[HISS] tetragonal tungsten chromium platinum carbide WCr₂PtC (space group P4/mmm), (001)-plane biaxial strain: -0.5%: average volume per atom = 13 Å3/atom
[SevenNet-0 (machine-learned potential)] trigonal hafnium zirconium tin arsenide HfZr₃Sn₂As₂ (space group P3m1): average volume per atom = 22 Å3/atom
[GGA-PBEsol] tetragonal barium vanadium cobalt phosphide BaVCoP₂ (space group I4̄m2): average volume per atom = 18 Å3/atom
[rev-vdW-DF2] HfZrMo2N4 (space group P3m1): average volume per atom = 13 Å3/atom
[PET-OMAD-S+D3(BJ) (machine-learned potential)] As3N5 (space group C2/c), at 15 GPa: average volume per atom = 12 Å3/atom
[r²SCAN] trigonal Ba-Y-Cu-Pb compound BaYCu₂Pb₂ (space group P3̄m1): average volume per atom = 26 Å3/atom
[MACE-MPA-0 (machine-learned potential)] tetragonal CdZnGeSe₄ (space group I4̄): average volume per atom = 27 Å3/atom
[SG4] monoclinic Pb₄Sn₃S₆Se (space group Cm): average volume per atom = 25 Å3/atom
[DFT-LDA] B2 RhGa (space group Pm3̄m): average volume per atom = 13 Å3/atom; vs measured: volume 13.55 Å³/atom (diffraction)
[r²SCAN] tetragonal Nb-W-Cr compound Nb₅W₄Cr (space group P4/mmm): average volume per atom = 16 Å3/atom
[SevenNet-l3i5 (machine-learned potential)] monoclinic La-Ni-Pt-Sn compound La₄NiPt₃Sn₂ (space group Cm), (010)-plane biaxial strain: -1% (remark: doubtful: it relaxed to a cell whose proportions differ from the given one's by over 8%): average volume per atom = 25 Å3/atom
[r²SCAN] monoclinic Nb-Co-Ni-Cu compound Nb₄Co₃Ni₃Cu₂ (space group Pm): average volume per atom = 13 Å3/atom
[GGA-PBEsol] Mn8Ge (space group I4/mmm), +0.8% biaxial strain in the (001) plane: average volume per atom = 11 Å3/atom
[PET-OMat-S (machine-learned potential)] monoclinic rubidium calcium tin selenide Rb₂CaSn₂Se₄ (space group C2/m): average volume per atom = 33 Å3/atom
[GGA-PBEsol] tetragonal Ti₂Fe₂Rh₂AlGa (space group P4̄m2): average volume per atom = 13 Å3/atom
[SOGGA] Fe7TlN2 (space group P4/mmm): average volume per atom = 11 Å3/atom
[rev-vdW-DF2] CdI2-type hafnium diselenide, +3% strain applied along the [11̄00] axis: average volume per atom = 25 Å3/atom
[r²SCAN] trigonal magnesium zinc telluride MgZnTe₂ (space group P3m1): average volume per atom = 31 Å3/atom
[MACE-MPA-0 (machine-learned potential)] WNb2Ge2Si4 (space group C2/m), +1% uniaxial strain along [001]: average volume per atom = 15 Å3/atom
[r²SCAN] chalcopyrite copper aluminum disulfide, (110)-plane biaxial strain: +1%: average volume per atom = 19 Å3/atom; vs measured: unstrained CuAlS2 (I-42d): volume 18.57 Å³/atom (diffraction)
[HSE] trigonal lead ruthenium sulfide PbRu₂S₆ (space group P3̄1m): average volume per atom = 18 Å3/atom
[GGA-PBEsol] TiPdGe (space group P-62m), -1% uniaxial strain along [1-100]: average volume per atom = 15 Å3/atom; vs measured: unstrained TiPdGe (P-62m): volume 15.52 Å³/atom (293 K, diffraction)
[r2SCAN+D3(BJ)] HfZr2Se6 (space group P-31c), +2% biaxial strain in the (0001) plane: average volume per atom = 26 Å3/atom
[r²SCAN] trigonal InAl₅As₄P₂ (space group P3m1), under an applied pressure of 4 GPa: average volume per atom = 22 Å3/atom
[BEEF-vdW] tetragonal Ag-La-Zr compound Ag₃LaZr₂ (space group P4/mmm): average volume per atom = 23 Å3/atom
[PET-OMat-S (machine-learned potential)] tetragonal lanthanum tin lead germanide La₄SnPbGe₄ (space group P4/m): average volume per atom = 27 Å3/atom
[HSE] orthorhombic BaSBr (space group Immm): average volume per atom = 36 Å3/atom
[r2SCAN+D3(BJ)] rhombohedral copper molybdenum chloride Cu₂MoCl₆ (space group R3̄): average volume per atom = 21 Å3/atom
[GGA-PBEsol] monoclinic Sr-Ni-In compound SrNi₂In₂ (space group C2/m): average volume per atom = 21 Å3/atom
[MACE-MPA-0 (machine-learned potential)] CsPrCdSe3 (space group Cmcm), -1% biaxial strain in the (001) plane: average volume per atom = 34 Å3/atom; vs measured: unstrained CsPrCdSe3 (Cmcm): volume 32.43 Å³/atom (153 K, diffraction)
[GGA-PBEsol] monoclinic Ti-Co compound Ti₃Co₇ (space group C2/m), under an applied pressure of 2.5 GPa: average volume per atom = 11 Å3/atom
[MACE-MPA-0 (machine-learned potential)] NbIr2 (space group P6/mmm): average volume per atom = 16 Å3/atom